Simulation summary

crystal  space group  case  method  remark  result  measured
ordered MgGe0.5Si0.5O3  R3  -  DFT-PBE  -  θD from the mean sound velocity 766.5 K  -
CoIrRuTa  Pmmm  (100)-plane biaxial strain: -0.5%  DFT-r2SCAN  -  theoretical Eg 0.00 eV  -
CdSnO2  P4mm  -  vdW-DF2  -  volume 20.0 Å^3/atom  -
Mg2PbSbBr3  P4/mmm  at 0.5 GPa  DFT (LDA)  -  volume 28.0 Å^3/atom  -
VRuLa2O6  P4/mmm  -  MACE-MPA-0 (machine-learned potential)  -  volume 12.5 Å^3/atom  -
B4NPAs2  Pmm2  -  GFN1-xTB (tight binding)  -  volume 14.2 Å^3/atom  -
BiBa2ScO6  P4/mmm  (001)-plane biaxial strain: +1.5%  DFT-PBEsol  -  a-axis length 4.273 Å; c 8.319 Å; density ρ 6.827 g/cm³; average distance from each atom to its closest neighbor 2.253 Å; smallest first-neighbour distance of oxygen 2.057 Å; d_max from O to its first coordination shell 2.137 Å  -
SrTi2ZrO6  P4/mmm  -  DFT-PBE  -  density of states within about 0.2 eV of the Fermi energy 0.478 states/eV per atom  -
ordered InP0.5As0.25Sb0.25  P-4m2  (001)-plane biaxial strain: +0.75%  PBE+D3(BJ)  -  volume 29.0 Å^3/atom  -
HfLi8O6  R-3  (0001)-plane biaxial strain: +1.5%  DFT-PBEsol  -  ΔE vs. the undeformed cell 2.483 meV per atom; mean in-plane stress σ∥ (positive = tensile) 2.980 GPa  -
SnZr2Ba3O9  Cmmm  -  SevenNet-l3i5 (machine-learned potential)  -  volume 15.2 Å^3/atom  -
ordered NaBiS1.5Se0.5  Imm2  -  PET-OMat-S (machine-learned potential)  -  volume 24.9 Å^3/atom  -
anatase hafnium oxide  -  -  PET-OMAD-S (machine-learned potential)  -  C44 5.02 GPa; VRH Poisson's ratio 0.429; speed of sound (longitudinal, polycrystalline) 5.189 km s⁻¹; isotropic aggregate VS 1.833 km s⁻¹; θD from the mean sound velocity 258.6 K  HfO2 (P21/c): Debye temperature 484 K (polycrystal, from elastic constants, from sonic-resonance elastic moduli); HfO2 (phase not stated): Poisson's ratio 0.2
NbWS2Te2  P3m1  +1.5% uniaxial strain along [11-20]  PBE+D3(BJ)  -  a-axis length 3.391 Å; c 12.83 Å; density ρ 7.681 g/cm³; average distance from each atom to its closest neighbor 2.539 Å; smallest first-neighbour distance of tellurium 2.719 Å; d_max from Te to its first coordination shell 2.787 Å  -
ordered W0.5Mo0.5O3  Amm2  +3% strain applied along the [010] axis  DFT (LDA)  doubtful  directionally averaged hole effective mass (harmonic mean) 1.570 m_e  -
CuGaSiO4  Cc  +0.5% biaxial strain in the (001) plane  DFT-HSE06  -  theoretical minimum direct band gap 2.346 eV  -
ScTaO4  P21  +4.5% biaxial strain in the (100) plane  DFT-r2SCAN  -  me* 1.57 m_e  -
Al3AsSb2  P3m1  -  DFT-PBEsol  -  C13 31.90 GPa; C33 113.7 GPa; C44 27.48 GPa  -
germanium monosulfide (GeS)  Cmcm  -  HSE06@PBE  -  theoretical minimum direct band gap 1.458 eV  GeS (Pnma): smallest direct gap 1.7 eV (single crystal, 20 K, photoreflectance)
SnCdGe2O4  Cm  lattice fixed to that of MgSnGe2O4  rev-vdW-DF2  -  theoretical minimum direct band gap 1.235 eV  -
Bi3Ba5  P6_3/mcm  -  revPBE+D3(BJ)  doubtful  density of states within about 0.4 eV of the Fermi energy 0.438 states/eV per atom  -
scandium aluminate (ScAlO3)  I4/mcm  -  MS2  doubtful  directionally averaged hole effective mass (harmonic mean) 1.072 m_e  -
SnZrO4  P-3m1  -  PBE+D3(BJ)  -  volume 13.8 Å^3/atom  -
SnGe2SiO8  Imm2  at 8 GPa  DFT-r2SCAN  -  d_max from Si to its first coordination shell 1.832 Å; (V − V0)/V0 -2.978 %  -